Simulation summary

## Fe2PtNi9 in P4/mmm
MACE-MPA-0 (machine-learned potential) results
average volume per atom: 12 Å³/atom

## TiS in Fm-3m
MACE-MPA-0 (machine-learned potential) results
average volume per atom: 15 Å³/atom
observed: TiS (R-3m): volume = 14.86 Å³/atom (diffraction)